{"compound": "NaLiMgCoF6", "space_group": "R3", "method": "PBEsol+DMFT", "largest long-lived d-shell local moment in the paramagnetic state [μ_B]": 2.932, "instantaneous d-shell moment (maximum over sites) [μ_B]": 2.943}
{"compound": "kyanite (Al2SiO5)", "method": "DFT-PBEsol", "heat of formation [eV per atom]": -3.05, "measured": "formation enthalpy -2594 kJ/mol (298 K, NIST-JANAF thermochemical tables)"}